Calculated properties

Nb2Cr in I4/mmm, neutral Cr vacancy, 27-atom cell, Cr-rich; MACE-MPA-0 (machine-learned potential); formation energy: 1.93 eV
Zn$_3$Ni$_2$Rh in P4/mmm, Ni-site Co (CoNi), site fraction 1/8; PET-OMat-S (machine-learned potential); substitution energy: 0.57 eV
Ni$_2$Ca(10$\bar{1}$0) surface in P6$_3$/mmc, d$_{slab}$ = 8.6 Å; DFT (r2SCAN); work function: 2.82 eV
AlB$_2$P$_3$ in Pmm2, neutral Al vacancy (VAl), vs. pure elements, 48 atoms/cell; hybrid DFT (HSE06) (remark: doubtful: it includes the strain energy of another functional's geometry); formation energy: 2.80 eV
BiAs$_3$S$_6$ in P2$_1$/m, S-site Sb (SbS) (site 1 of 6), site fraction 1/24; rVV10 (remark: doubtful); substitution energy: 0.98 eV
AlFeGe(001) surface in P4/nmm, d$_{slab}$ = 10.9 Å; HISS; density of states within about 0.2 eV of the Fermi level: 0.371 states/eV per atom
PtSnZrS$_6$ in Cm, sheet, 1L; hybrid DFT (HSE06) (remark: doubtful: it includes the strain energy of another functional's geometry); formation energy: -0.85 eV/atom
Al$_2$La$_3$ in P4/mbm, Al-site Ga (GaAl), 25% Ga-doped; r2SCAN+D3(BJ)+SOC; density of states within about 0.4 eV of the Fermi level: 1.069 states/eV per atom
CuGa5 in I4/mcm, neutral Ga vacancy (10-fold site), 24-atom cell, Cu-rich; DFT (LDA); formation energy: 0.07 eV
In$_5$N$_3$P$_2$ in Cm, In-site Sn (SnIn) (site 3 of 5), site fraction 1/15; DFT-PBEsol; density of states within about 0.4 eV of the Fermi level: 0.091 states/eV per atom
ZnAu$_3$Y$_4$ in P4/mmm; PET-OMat-S (machine-learned potential) (remark: without LO-TO splitting); highest zone-center phonon: 156 cm-1
AlFe$_4$W in F$\bar{4}$3m, Al-site Zn (ZnAl), site fraction 1/4; DFT (r2SCAN); substitution energy: 0.94 eV
SnZnCu$_2$SeTe$_3$ in Cm; DFT-PBEsol; formation energy: -0.21 eV/atom
IrMgSrO$_6$ in P312, neutral O vacancy (VO), vs. pure elements, 27 atoms/cell; DFT-PBEsol; formation energy: 0.93 eV
Ta2W, (110) film, about 9 Å thick ({611} on the underlying cubic axes), with Mn for the outermost W; hybrid DFT (HSE06); computed band gap: 0.00 eV
lithium oxide(001) surface in P4$_2$/mnm, d$_{slab}$ = 4.6 Å; DFT (r2SCAN); ionization potential: 4.83 eV
Sr2CaLaNi8 in R3m; SevenNet-0 (machine-learned potential); formation energy: -0.13 eV/atom
magnesium germanide(10$\bar{1}$0) surface in P$\bar{6}$2m, d$_{slab}$ = 6.2 Å; hybrid DFT (HSE06) (remark: doubtful: it includes the strain energy of another functional's geometry); surface energy: 0.96 J/m2
Sn$_3$GaRh$_4$La$_2$ in C222, Sn-site Pb (PbSn) (4-fold site), site fraction 1/9; hybrid DFT (HSE06); density of states within about 0.4 eV of the Fermi level: 0.534 states/eV per atom
NaBiHf2O6 in R3; HLE16; computed widest gap near the Fermi level: 4.390 eV; computed gap between filled and empty levels: 4.390 eV
Mg2GeSiN4 in Pmn21, In substituting for Si, 1 in 4; r2SCAN+rVV10; net spin moment of the cell: 1 μB; largest spin moment on one atom: 0.192 μB
orthorhombic perovskite yttrium indium oxide(100) surface, d$_{slab}$ = 11.6 Å; r2SCAN+rVV10; computed band gap: 2.47 eV [measured: bulk YInO3 (P63cm): band gap = 3.8 eV (powder, diffuse reflectance edge)]
cesium tribromide in Pnma; DFT (r2SCAN); volume: 40.4 Å³/atom
ZrPdNiSn in F-43m, (110) surface, 6.8 Å film; DFT (LDA); density of states within about 0.2 eV of the Fermi level: 0.848 states/eV per atom